Calculated properties

PET-OMAD-S (machine-learned potential) predicts that ilmenite magnesium titanate has an elastic constant C44 of 81.68 GPa, a Poisson's ratio (Hill average) of 0.279, a longitudinal speed of sound in a polycrystal of 8.527 km/s, a transverse speed of sound in a polycrystal of 4.723 km/s and an elastic Debye temperature of 722.4 K. In the lab, it shows a longitudinal speed of sound of 8.38 km/s (ilmenite structure, polycrystal), a transverse speed of sound of 4.49 km/s (ilmenite structure, polycrystal) and a Debye temperature of 687 K (from elastic constants, from the density and sound velocities measured by Liebermann).
SevenNet-0 (machine-learned potential) predicts that ordered Hf0.75Zr0.25N (P-6m2, No. 187) has an elastic constant C44 of 102.2 GPa, a Poisson's ratio (Hill average) of 0.322, a longitudinal speed of sound in a polycrystal of 5.853 km/s, a transverse speed of sound in a polycrystal of 2.998 km/s and an elastic Debye temperature of 438.7 K.
DFT (PBEsol) predicts that rocksalt barium sulfide has a calculated band gap of 2.03 eV. In experiments on it, the band gap is 3.8 eV (rock salt).
DFT (PBE) predicts that kotulskite (PdTe) (P63/mmc) (-0.75% biaxial strain in the (0001) plane) has a density of states within about 0.2 eV of the Fermi level of 0.486 states/eV per atom and a mean Fermi velocity of 5.976 10⁵ m/s.
PET-OMAD-S (machine-learned potential) gives D022 tantalum trialuminide a volume of 15.6 Å³/atom. Measurements on TaAl3 (I4/mmm) find a volume of 15.75 Å³/atom (293 K, diffraction).
DFT-LDA predicts that HfN2Ta (P-6m2, No. 187) has a density of states within about 0.2 eV of the Fermi level of 0.315 states/eV per atom.
DFT (PBEsol) predicts that A15 V3Pt (Pm-3n) has a density of states within about 0.2 eV of the Fermi level of 1.427 states/eV per atom, a shear modulus (Hill average) of 106.2 GPa, a Young's modulus (Hill average) of 277.7 GPa, an elastic constant C11 of 433.3 GPa, an elastic constant C12 of 145.2 GPa and an elastic constant C44 of 86.37 GPa.
PET-OMAD-S (machine-learned potential) predicts that B20 AlPt (P213, No. 198) has a bulk modulus of 183 GPa.
PET-OMat-S (machine-learned potential) predicts that half-Heusler PtSbSc has a formation energy of -1.15 eV/atom.
DFT (PBE) gives Cu2InSb (P-6m2, No. 187) a density of states within about 0.2 eV of the Fermi level of 0.316 states/eV per atom and a mean Fermi velocity of 9.732 10⁵ m/s.
PET-MAD-S 1.6 (machine-learned potential) gives AgInSn (R3m) (remark: without LO-TO splitting) a highest zone-center phonon frequency of 114 cm-1.
MACE-MPA-0 (machine-learned potential) predicts that N2NbTi (P-6m2, No. 187) has a bulk modulus of 289 GPa.
PET-OMAD-S (machine-learned potential) predicts that fcc copper has a shear modulus (Hill average) of 51.65 GPa, a Young's modulus (Hill average) of 139.2 GPa, an elastic constant C11 of 185.3 GPa, an elastic constant C12 of 135.5 GPa, an elastic constant C44 of 83.77 GPa and a Poisson's ratio (Hill average) of 0.347. In experiments on it, the shear modulus is 48 GPa (bulk), the Young's modulus is 130 GPa (soft), the C11 is 169 GPa, the C12 is 121 GPa (single crystal, 300 K), the C44 is 75 GPa (from elastic measurements) and the Poisson's ratio is 0.34 (fcc, 298 K).
DFT (PBEsol) predicts that sodium oxide (Fm-3m, No. 225) (remark: without LO-TO splitting) has a highest zone-center phonon frequency of 281 cm-1.
DFT (PBE) predicts that AlB2-type VB2 (P6/mmm) (+4.5% shear strain between [0001] and [11-20]) has a density of states within about 0.2 eV of the Fermi level of 0.394 states/eV per atom, a mean Fermi velocity of 4.978 10⁵ m/s, a Drude plasma energy (mean over directions) of 6.122 eV and a resistivity times mean free path, ρλ (mean over directions) of 7.118 10⁻¹⁶ Ω m².
PBEsol+SOC predicts that B2Co2La (I4/mmm, No. 139) (+3% [001] uniaxial strain) has a density of states within about 0.2 eV of the Fermi level of 0.452 states/eV per atom.
HSE06@PBE gives zincblende gallium phosphide a calculated band gap of 2.22 eV. In the lab, GaP (F-43m) shows a band gap of 2.2 eV (surface-barrier photoresponse).
DFT (PBEsol) predicts that ordered Mg0.5Cd0.5Te (P-4m2, No. 115) has a bulk modulus of 39 GPa.
DFT (PBEsol) gives rhombohedral aluminum carbide (5 GPa) a hole mass (harmonic mean over directions) of 0.759 m_e, a shear modulus (Hill average) of 119.1 GPa, a Young's modulus (Hill average) of 294.1 GPa, an elastic constant C11 of 357.8 GPa and an elastic constant C12 of 139.7 GPa.
DFT (PBEsol) gives CaSb2Zn2 (P-3m1, No. 164) (1.5 GPa) a volume of 24.1 Å³/atom. When CaSb2Zn2 (P-3m1) at ambient pressure is measured, the volume is 25.50 Å³/atom (diffraction).
DFT (PBEsol) predicts that fluorite-type cobalt disilicide (Fm-3m, No. 225) (-0.75% [001] uniaxial strain) has a volume of 12.5 Å³/atom. Experiment gives unstrained CoSi2 (Fm-3m) a volume of 12.87 Å³/atom (diffraction).
PET-OMAD-S (machine-learned potential) gives ordered K0.25Na0.75Br (Pm-3m, No. 221) a shear modulus (Hill average) of 10.69 GPa, a Young's modulus (Hill average) of 27.15 GPa, a highest zone-centre vibration of the computed cell of 182.6 cm⁻¹, an energy of mixing from NaBr and KBr in the Fm-3m structure of 30.08 meV/atom, a Poisson's ratio (Hill average) of 0.270 and a longitudinal speed of sound in a polycrystal of 3.316 km/s.
rigid-ion Morse (force field) gives antifluorite lithium oxide (under biaxial strain of -3% in the (001) plane) a volume of 8.0 Å³/atom. Experiment gives unstrained Li2O (Fm-3m) a volume of 8.22 Å³/atom (diffraction).
DFT (PBEsol) predicts that AlB2-type NbB2 (P6/mmm) (+1% biaxial strain in the (11-20) plane) has a strain normal to the (11-20) plane of -0.502 %.